orthorhombic Zr3B4 in No. 71 was studied in r2SCAN+rVV10, where its E_form equals -0.90 eV atom⁻¹.
The (100) facet of tetragonal CuIn2AsS2 in No. 119 (8.1 Å thin film) was studied in HSE12, where its computed lowest direct band-gap energy E_dir equals 0.906 eV.
A neutral Na vacancy (site 1 of 2) in Na2YInI6 in R3 (30-atom cell, from the pure elements) was studied in PBEsol, where its ΔEf equals 2.65 eV.
In substituting for Sn in ScFe2SnO6 in R3 (1 in 4) was studied in r²SCAN, where its DOS spin polarization near EF equals 0.11 % and its largest single-site spin moment (m_max) equals 3.875 μ_B.
orthorhombic RhPd5 in No. 65 was studied in PET-OMat-S (machine-learned potential), where its E_form equals 0.04 eV atom⁻¹.
Within HSE06, Sr substituting for Ba in BaNb4O6 in P4/mmm (1 in 4) (remark: doubtful: it includes the strain energy of another functional's geometry) is found to have a substitution energy of 0.26 eV.
Within PBEsol, the (110) surface of KTaN2 in I-42d (8.2 Å film) is found to have a computed band-gap energy of 0.95 eV. Experiment gives bulk KTaN2 (Pbca) a band gap of 2.5 eV (powder, diffuse reflectance).
A neutral vacant carbon site (Va_C) in trigonal Nb4V2CN5 in No. 156 (48-atom simulation cell) was studied in AM05, where its N(E) within ~0.4 eV of EF equals 0.384 states/eV per atom.
The (010) surface of LiMnF4 in P21/c (4.6 Å film) was studied in r²SCAN, where its ionization potential equals 7.86 eV.
Within optB88-vdW, a neutral Te vacancy (site 2 of 4) in HfZr2NbTe8 in P-1 (24-atom cell) is found to have a N(E) within ~0.4 eV of EF of 0.472 states/eV per atom.
rhombohedral KO3I was studied in PBEsol, where its volume equals 17.0 Å3/atom. In experiments on KO3I (P1), the volume is 17.76 Å³/atom (diffraction).
Within LDA, a lithium-on-gallium substitution (Li_Ga) in tetragonal Sc6InGa in No. 123 (1-in-4 replacement) (remark: doubtful: it includes the strain energy of another functional's geometry) is found to have a substitution energy of 2.36 eV.